DFT results

| compound | symmetry | system | theory | result | experiment |
|---|---|---|---|---|---|
| orthorhombic Na3CuO2 | Ibam, orthorhombic | (001)-plane biaxial strain: -2.4% | DFT (PBEsol) | unit-cell edge length a 5.155 angstrom; unit-cell parameter b 10.20 angstrom; unit-cell parameter c 6.013 angstrom; volumetric mass density 3.456 g/cm³; mean nearest-neighbor separation 2.083 angstrom; minimum distance from Cu to its nearest neighbors 1.854 angstrom | - |
| TiSn3S8 | - | sheet | DFT (PBEsol) | directionally averaged hole effective mass (harmonic mean) 0.299 m0 | - |
| rock salt titanium nitride | - | -1.5% strain applied along the [001] axis | DFT (PBE) | volume per atom 9 Å3/atom | unstrained TiN (Fm-3m): volume 9.51 Å³/atom (diffraction) |
| C40 NbSi2 | P6422 | - | PET-OMat-S (machine-learned potential) | volume per atom 15 Å3/atom | volume 14.60 Å³/atom (diffraction) |